Compound & Symmetry & Case & Theory & Remark & Result & observed \\
\hline
NaCl-type strontium monotelluride & - & +0.8% biaxial strain parallel to (001) & PBE & doubtful & average electron effective mass 0.32 m₀ & - \\
ordered Nb0.25Ta0.75O2 & C2/m & - & PBEsol & - & lowest ω_opt(Γ) (< 0 if imaginary) -121.5 cm⁻¹ & - \\
HfO8V3 & Pmm2 & - & PBE & - & density 5.061 g cm⁻³; mean nearest-neighbor separation 1.869 Å; a-axis lattice constant 3.827 Å; lattice parameter b 6.108 Å; length of lattice vector c 6.447 Å; mean bond length between the V site and its 4 nearest neighbours 1.892 Å & - \\
lithium indate & P4/mmm & P = 15 GPa & vdW-DF2 & without LO-TO splitting & ω_max(Γ) 676 cm⁻¹ & - \\
YSc2Al2N5 & I4mm & - & revTPSS & doubtful: it includes the strain energy of another functional's geometry & enthalpy of formation -1.4 eV atom⁻¹ & - \\
PdS & P42/mmc & on the lattice of PtS & PET-OMat-S (machine-learned potential) & without LO-TO splitting & ω_max(Γ) 396 cm⁻¹ & unstrained PdS (tetragonal PdS, P42/m): highest zone-centre phonon 400.1 cm⁻¹ (ceramic, 10 K, Raman scattering) \\
FeIr2Ni & P-6m2 & - & PET-OMat-S (machine-learned potential) & - & lowest ω_opt(Γ) (< 0 if imaginary) 82.81 cm⁻¹ & - \\
Al2CHf4N & P-3m1 & - & PBEsol & doubtful & average volume per atom 16 Å3/atom & - \\
t-hafnium(IV) oxide & - & - & r2SCAN & doubtful: it includes the strain energy of another functional's geometry & energy relative to the P21/c phase 47.83 meV per atom & - \\
ordered Hf0.5Ti0.5Se1.5Te0.5 & - & two-dimensional structure & PBEsol & - & enthalpy of formation -1.1 eV atom⁻¹ & - \\
B4N5Sc & R3m & - & PBEsol & - & average electron effective mass 2.70 m₀ & - \\
Al2NbRh4Ti & Pmm2 & - & PBE & - & N(E) within ~0.2 eV of EF 0.715 states/eV per atom & - \\
Nb3W3Zn4 & Amm2 & - & PBE & - & average volume per atom 16 Å3/atom & - \\
Ti2TaNbAl12 & Pmmm & +1% uniaxial strain along [100] & SevenNet-l3i5 (machine-learned potential) & - & average volume per atom 16 Å3/atom & - \\
Ta2O5 & Cmmm & +2% uniaxial strain along [010] & PET-OMAD-S (machine-learned potential) & - & strain-induced change in total energy 4.204 meV per atom; uniaxial tensile stress (negative in compression) 4.875 GPa & - \\
Al3AsP2 & Imm2 & - & GFN1-xTB (tight binding) & - & elastic Debye temperature θD 423.6 K & - \\
AuO6ScSn2 & Pmm2 & P = 10 GPa & PBE & - & calculated band gap Eg 0.2 eV & - \\
Sr2YNbO6 & P4/mmm & - & PBEsol & - & density 5.205 g cm⁻³; mean nearest-neighbor separation 2.178 Å; a-axis lattice constant 4.174 Å; length of lattice vector c 8.295 Å; mean bond length between the Y site and its 6 nearest neighbours 2.139 Å & - \\
Li2W3O9 & P-3m1 & - & PBEsol & - & density 6.884 g cm⁻³; mean nearest-neighbor separation 1.956 Å; a-axis lattice constant 5.412 Å; length of lattice vector c 6.747 Å; mean bond length between the Li site and its 12 nearest neighbours 2.700 Å & - \\
Co4Ag3Al7 & P3m1 & - & SevenNet-l3i5 (machine-learned potential) & without LO-TO splitting & ω_max(Γ) 397 cm⁻¹ & - \\
Hf & Fm-3m & - & PBEsol & - & stiffness matrix element C44 68.21 GPa; orientationally averaged unscreened plasma frequency 6.573 eV; ⟨ρλ⟩ (orientational average) 5.932 10⁻¹⁶ Ω m²; Poisson's ratio νH in the Hill approximation 0.306; aggregate compressional wave velocity VP 3.549 km s⁻¹; aggregate shear-wave velocity VS 1.875 km s⁻¹ & Hf (P63/mmc): longitudinal speed of sound 3671 m/s; Hf (hcp, P63/mmc): Poisson's ratio 0.26, transverse speed of sound 2000 m/s \\
LaO3Sb & P21/m & - & RPBE & - & average electron effective mass 2.12 m₀ & - \\
ordered Ge0.125Si0.875 & R3m & -3% biaxial strain parallel to (0001) & LDA & - & average volume per atom 19 Å3/atom & - \\
AsSbSTe2 & R3m & - & PET-OMat-S+D3(BJ) (machine-learned potential) & - & average volume per atom 27 Å3/atom & - \\